DFT results

Formula, Symmetry, Case, expt., Method, Remark, Result
pyrite iridium ditelluride, -, -, a = 6.432 Å (powder); IrTe2 (P-3m1): density = 10.3 g/cm³ (X-ray density), GGA-PBE, -, unit-cell edge length a 6.541 Å; ρ 10.62 g/cm3; mean nearest-neighbour distance 2.697 Å; min. internuclear distance 2.697 Å
Sc2InAl3N6, P31m, "C substituting for N (next to 3 Al and 1 In), 1 in 18", -, GGA-PBE, doubtful: it includes the strain energy of another functional's geometry, substitutional energy 3.86 eV
Mg3As2P4, "P-43m, no. 215", -, -, GGA-PBEsol, -, volume per atom 22.2 A^3/atom
NiSi, Pmmn, "(010) surface, 8.2 Å film", -, GGA-PBEsol, -, DOS within ~0.2 eV of EF 0.298 states/eV per atom
CsCl-type AlRu, -, "(110) surface plane, 10.5 Å thick", -, GGA-PBE, -, DOS within ~0.2 eV of EF 0.934 states/eV per atom
AgRu, "P-6m2, no. 187", "(11-20) surface plane, 5.4 Å thick", -, GGA-PBE, -, surface energy σ 1.15 J/m^2
IrCu5Al6, "Pmmm, no. 47", "neutral vacancy on the Cu sublattice (VCu) (next to 8 Al, 5 Cu and 1 Ir), calculated in a cell of 24 atoms", -, r²SCAN, -, average outward movement of the atoms coordinating the defect site -0.045 Å; max. displacement of host atoms 0.164 Å
Ge3SiC, "R3m, no. 160", "Al on the Si site (AlSi) (site 1 of 2), 1-in-8 replacement", -, SevenNet-l3i5 (machine-learned potential), -, substitutional energy -0.12 eV
antifluorite dilithium telluride, "Fm-3m, no. 225", "(111) surface plane, 14.9 Å thick", -, LDA, -, electron affinity χ 1.73 eV
hcp cobalt metal, "P6_3/mmc, no. 194", "(0001) surface plane, 5.9 Å thick", "Co (β (HCP), P63/mmc): mean surface energy = 2.1 J/m²", MEAM (force field), -, surface energy σ 2.10 J/m^2
VAsBr, P3m1, "sheet, 3 layers", -, PBE+D3(BJ), doubtful, workfunction 3.81 eV
carborundum (SiC), "I-4m2, no. 119", "P on the C site (PC), doped at 1 in 16, biaxially strained by +1% in the (001) plane", -, PW91, doubtful, net spin magnetisation per cell 0.337 μB; largest on-site spin moment 0.005 μB
Ga2NAs, "P3m1, no. 156", "(11-20) surface plane, 7.1 Å thick", -, LDA, -, VBM depth below vacuum 5.12 eV
Al2InGaN4, "Pm, no. 6", -, -, PET-MAD-S 1.6 (machine-learned potential), -, aggregate shear-wave velocity VS 4.447 km/s; ΘD (elastic) 646.6 K
CaFe2Si4O12, "C2, no. 5", "N on the O site (NO) (site 5 of 6), 1-in-24 replacement", -, WC, not the ground state; doubtful: it includes the strain energy of another functional's geometry, substitutional energy 3.73 eV
Sn2SSe, "Pmc2_1, no. 26", "2D sheet, 1 layer thick", -, PBE0@PBE, -, VBM depth below vacuum 5.09 eV